Simulation summary

Crystal & Symmetry & System & Functional & Remark & Result & measured \\
\hline
Ba$_{3}$ThSe$_{7}$ & Imm2, #44 & temperature: 300 K & r²SCAN+rVV10 & - & phonon frequency at which cumulative κ$_{lat}$ reaches 50% of the total 32 cm^-1; phonon frequency at which cumulative κ$_{lat}$ reaches 90% of the total 82 cm^-1 & - \\
AgZrF$_{5}$ & Immm, #71 & hole carriers & HSE06+SOC & - & Seebeck coefficient (1e+18 cm⁻³ doping, 300 K) 749 μV/K; Seebeck coefficient (1e+19 cm⁻³ doping, 300 K) 550 μV/K; Seebeck coefficient (1e+20 cm⁻³ doping, 300 K) 353 μV/K; Seebeck coefficient (1e+21 cm⁻³ doping, 300 K) 164 μV/K & - \\
CdCo$_{2}$F$_{6}$ & P$\bar{3}$1m, #162 & - & r²SCAN+U & - & specific heat at constant volume at 298 K 0.565 J/g·K & - \\
BaCaZnP$_{2}$ & Cmc2$_{1}$, #36 & - & r²SCAN and r²SCAN+rVV10 & signs depend on the cell's orientation & linear electro-optic coefficient r$_{33}$ 3.68 pm/V; linear electro-optic coefficient r$_{13}$ -0.51 pm/V; linear electro-optic coefficient r$_{51}$ -0.38 pm/V; linear electro-optic coefficient r$_{42}$ -0.27 pm/V; linear electro-optic coefficient r$_{23}$ 0.07 pm/V & - \\
HfFeIrAl & F$\bar{4}$3m, #216 & - & r2SCAN & - & rms vibrational amplitude of hafnium along a single axis at T = 298 K 0.051 Å; rms vibrational amplitude of iron along a single axis at T = 298 K 0.059 Å; rms vibrational amplitude of iridium along a single axis at T = 298 K 0.052 Å; rms vibrational amplitude of aluminum along a single axis at T = 298 K 0.065 Å & - \\
NaBaBi & P-62m & - & r²SCAN and r²SCAN+rVV10 & signs depend on the cell's orientation & optical-phonon contribution to the Pockels tensor element r$_{11}$ -1.28 pm/V & - \\
LaY3O6 & Ia-3 & holes & HSE06+SOC & - & Seebeck coefficient (1e+18 cm⁻³ doping, 600 K) 781 μV/K; Seebeck coefficient (1e+19 cm⁻³ doping, 600 K) 582 μV/K; Seebeck coefficient (1e+20 cm⁻³ doping, 600 K) 384 μV/K; Seebeck coefficient (1e+21 cm⁻³ doping, 600 K) 190 μV/K & - \\
SnGe$_{3}$O$_{8}$ & Immm, #71 & electron carriers & r²SCAN+SOC & - & maximum PF/τ at 300 K 2.0 ×10¹⁰ W/(m K² s); maximum PF/τ at 600 K 5.7 ×10¹⁰ W/(m K² s); maximum PF/τ at 900 K 10 ×10¹⁰ W/(m K² s) & - \\
NaSCN (sodium thiocyanate) & Pnma, #62 & hole carriers & r²SCAN+SOC & - & Seebeck coefficient (1e+18 cm⁻³ doping, 900 K) 773 μV/K; Seebeck coefficient (1e+19 cm⁻³ doping, 900 K) 575 μV/K; Seebeck coefficient (1e+20 cm⁻³ doping, 900 K) 377 μV/K; Seebeck coefficient (1e+21 cm⁻³ doping, 900 K) 185 μV/K & - \\
C6H8MnN8O4 & Pnnm & - & r²SCAN+rVV10 and HSE06 & has imaginary modes & optical permittivity ε$_{opt}$ 2.44; ionic part of the relative permittivity 1.23; optical refractive index 1.56; linear birefringence 0.215; normal-incidence reflectance below the band gap 0.048; α$_{el}$ 21.9 Å³ per formula unit & - \\
Al$_{2}$TeSe$_{2}$ & I4$_{1}$md, #109 & temperature: 600 K & r²SCAN+rVV10 & - & lattice contribution to the thermal conductivity parallel to a 1.7 W/(m K); lattice contribution to the b-axis thermal conductivity 1.7 W/(m K); lattice thermal conductivity κ$_{l}$ in the c direction 1.9 W/(m K) & - \\
Sn$_{5}$(PO$_{4}$)$_{6}$ & R$\bar{3}$, #148 & - & HSE06 & - & optical permittivity ε$_{opt}$ 2.84; optical refractive index 1.68; linear birefringence 0.029; normal-incidence reflectance below the band gap 0.065; α$_{el}$ 42.5 Å³ per formula unit & - \\
NaAlW$_{2}$O$_{8}$ (sodium aluminum tungstate) & C2/c, #15 & - & r2SCAN & - & ΔE$_{f}$ -2.52 eV per atom & - \\
LaAuSn & P6$_{3}$mc, #186 & - & r²SCAN+SOC & The undoped crystal's own electrons and holes change the coefficient by 10 μV/K or more up to 10²⁰ per cm³ at 300 K, up to 10²⁰ at 600 K and up to 10²⁰ at 900 K, and the second set's often at heavier doping and lower temperature too. Those values, of which some even have their sign reversed, hang on the overlap, and on giving electrons and holes the same relaxation time. r2SCAN can close a real gap & intrinsic S at 300 K -23 μV/K; intrinsic S at 600 K -15 μV/K; intrinsic S at 900 K 5 μV/K & - \\
LiGaAs2O7 & C2 & - & r2SCAN & - & vibrational frequency with the highest IR intensity 830 cm^-1; IR intensity of the most intense mode 1225 km/mol; total integrated IR intensity 7106 km/mol; wavenumber of the highest-lying longitudinal polar phonon 1013 cm^-1 & - \\
InNbO$_{4}$ (indium niobate) & Pnc2, #30 & - & r2SCAN & - & average volume per atom 12.2 Å³/atom & InNbO4 (P2/c): volume = 11.96 Å³/atom (diffraction) \\